Simulation summary

## TaNbN2 (Imm2)
MACE-MPA-0 (machine-learned potential) results
remark: without LO-TO splitting
top optical phonon: 557 cm-1

## SnGeSeTe (R3m)
PET-MAD-S 1.6 (machine-learned potential) results
remark: without LO-TO splitting
top optical phonon: 177 cm-1

## AlGaNP (P3m1)
PET-OMat-S (machine-learned potential) results
remark: without LO-TO splitting
top optical phonon: 643 cm-1

## BiSbSeTe2 (Cm)
PET-OMat-S (machine-learned potential) results
remark: without LO-TO splitting
top optical phonon: 172 cm-1

## ruthenium nickel silicide (RuNiSi2) (P21)
PET-OMat-S (machine-learned potential) results
remark: without LO-TO splitting
top optical phonon: 431 cm-1

## zirconium titanium niobium nitride (Zr2Ti2NbN5) (C2/m)
PET-MAD-S 1.6 (machine-learned potential) results
remark: without LO-TO splitting
top optical phonon: 550 cm-1

## HfTiN2Cl2 (P21/m)
PET-MAD-S 1.6+D3(BJ) (machine-learned potential) results
remark: without LO-TO splitting
top optical phonon: 746 cm-1

## magnesium cadmium zinc oxide (MgCdZnO3) (Imm2)
MACE-MPA-0 (machine-learned potential) results
remark: without LO-TO splitting
top optical phonon: 534 cm-1

## indium gallium aluminum arsenide (In2Ga2AlAs5) (R3m)
PET-MAD-S 1.6 (machine-learned potential) results
remark: without LO-TO splitting
top optical phonon: 370 cm-1

## NbInP2Br2 (Pm)
SevenNet-0+D3(BJ) (machine-learned potential) results
remark: without LO-TO splitting
top optical phonon: 381 cm-1

## SnGeSSe (R3m)
PET-OMat-S (machine-learned potential) results
remark: without LO-TO splitting
top optical phonon: 223 cm-1

## Bi4Te2Se (R-3m)
SevenNet-0 (machine-learned potential) results
remark: without LO-TO splitting
top optical phonon: 132 cm-1

## indium gallium selenide (In3GaSe4) (Pm)
MACE-MPA-0+D3(BJ) (machine-learned potential) results
remark: without LO-TO splitting
top optical phonon: 252 cm-1

## CoPdNi2 (C2/m)
MACE-MPA-0 (machine-learned potential) results
remark: without LO-TO splitting
top optical phonon: 249 cm-1

## Zn2Cd3S3Se2 (R3m)
Stillinger-Weber (force field) results
remark: without LO-TO splitting
top optical phonon: 425 cm-1

## AgInTe2 (R3m)
PET-OMat-S (machine-learned potential) results
remark: without LO-TO splitting
top optical phonon: 169 cm-1
measured: AgInTe2 (I-42d): highest zone-centre phonon 168 cm⁻¹ (far-infrared reflectivity)

## Zn5S3SeTe (Imm2)
DFT-PBEsol results
remark: without LO-TO splitting
top optical phonon: 311 cm-1

## In3Ga2PAs4 (R3m)
DFT-PBE results
remark: without LO-TO splitting
top optical phonon: 307 cm-1

## Al5P2As3 (Imm2)
PET-OMat-S (machine-learned potential) results
remark: without LO-TO splitting
top optical phonon: 424 cm-1

## tantalum niobium carbide (TaNb2C3) (P-3m1)
PET-OMat-S (machine-learned potential) results
remark: without LO-TO splitting
top optical phonon: 620 cm-1

## BaAsBr (Cc)
PET-OMat-S (machine-learned potential) results
remark: without LO-TO splitting
top optical phonon: 113 cm-1

## Ni3Al4 (C2/m)
vdW-DF-cx results
remark: without LO-TO splitting
top optical phonon: 375 cm-1

## Mn3S2Se (Immm)
PET-OMat-S (machine-learned potential) results
remark: without LO-TO splitting
top optical phonon: 255 cm-1

## HfTiNbN3 (Imm2)
PET-OMat-S (machine-learned potential) results
remark: without LO-TO splitting
top optical phonon: 589 cm-1

## Ag-In compound Ag2In5 (C2/m)
DFT-PBEsol results
remark: without LO-TO splitting
top optical phonon: 127 cm-1

## GaAlSbBi (R3m)
DFT-PBE results
remark: without LO-TO splitting
top optical phonon: 295 cm-1

## hafnium tantalum telluride (HfTaTe4) (P2/m)
rev-vdW-DF2 results
remark: without LO-TO splitting
top optical phonon: 191 cm-1

## tantalum molybdenum nitride (TaMoN2) (P-3m1)
SevenNet-l3i5 (machine-learned potential) results
remark: without LO-TO splitting
top optical phonon: 369 cm-1

## Fe-Pt-Ni compound Fe2PtNi (Pmmm)
PET-OMat-S (machine-learned potential) results
remark: without LO-TO splitting
top optical phonon: 242 cm-1

## Ca3S2Se (P-6m2)
PET-OMat-S (machine-learned potential) results
remark: without LO-TO splitting
top optical phonon: 308 cm-1

## indium gallium selenide (InGaSe2) (P63mc)
PBE+D3(BJ) results
remark: without LO-TO splitting
top optical phonon: 266 cm-1

## Bi4SSe5 (C2/m)
PET-OMat-S+D3(BJ) (machine-learned potential) results
remark: without LO-TO splitting
top optical phonon: 201 cm-1